ReCl2Br2 (#71), Cl_Br^× center (site 1 of 2), 30-site supercell, all Δμ = 0 relative to the elemental phases by HSE06+D3(BJ) (remark: doubtful: it includes the strain energy of another functional's geometry) → ΔE_f -0.2 eV
Sr3In2P4 (#58) by DFT (LDA) → calculated largest energy gap near the Fermi level 0.457 eV, calculated gap between the highest occupied and lowest unoccupied levels 0.457 eV
LuPdSn (#157), Hf_Lu center, 1-in-9 replacement by DFT-r2SCAN → unit-cell parameter a 7.471 Å, lattice constant c 3.844 Å, avg. dopant–NN distance (11 neighbors) 3.049 Å, ΔV_atom/V_atom -0.874 %
Zr2N2O (I4/mmm) by DFT-PBEsol → calculated minimum vertical band gap 1.874 eV
YPd5Te (#123), Y_i^× center, periodic cell with 28 atoms by r²SCAN+SOC → near-Fermi-level density of states (DOS, window half-width ≈ 0.4 eV) 0.342 states/eV per atom
Ti3IrCo2 (#123), Va_Ti^× center (8-fold site), 24-site supercell, all Δμ = 0 relative to the elemental phases by PET-OMat-S (machine-learned potential) (remark: doubtful: a label or description may not fit the structure that was computed) → ΔE_f 2.5 eV
Ba6Pd2Zn (#162), (11-20) face, 7.9 Å thick film by DFT-PBEsol → surface energy γ 0.5 J/m2
ordered Cd0.25Zn0.75S (#8) by DFT-HSE06 → calculated minimum vertical band gap 2.872 eV; vs lab value: Cd0.25Zn0.75S (alloy, P63mc): band gap = 3.2 eV (film, optical absorption)
LaRh4In6 (#121), (001) face, 14.9 Å thick film by DFT-r2SCAN → nearest-neighbor distance averaged over all atoms 2.657 Å, slab thickness d between the centres of the outermost atoms 13.66 Å, minimum nearest-neighbour distance 2.584 Å
TiPt2Zn2 (#12) by DFT-r2SCAN → minimum nearest-neighbour distance 2.564 Å
La2Zr2O5Te2 (#139), (101) face, 8.1 Å thick film by r²SCAN+D3(BJ)-ATM → electron affinity (EA) 1.8 eV
Ta4CoSi (#124), Va_Si^× center, 24-site supercell, all Δμ = 0 relative to the elemental phases by DFT-PBEsol → ΔE_f 3.8 eV
Al4Zr3O12 (R-3) by DFT-HSE06 → enthalpy of formation -3.3 eV atom⁻¹
Sc4AuGa3 (P4/mmm), neutral Au-on-Ga antisite (site 2 of 2), 32-atom cell by DFT-HSE06 → near-Fermi-level density of states (DOS, window half-width ≈ 0.4 eV) 0.413 states/eV per atom
SiO2 (Cmc21) by DFT-HSE06 → enthalpy of formation -2.9 eV atom⁻¹; vs lab value: SiO2 (low quartz (α), P3121): formation enthalpy = -910.7 kJ/mol (298 K)
Hf3ZrC4 (P4/mmm), (110) surface, 6.9 Å film by DFT-PBEsol → surface energy γ 2.0 J/m2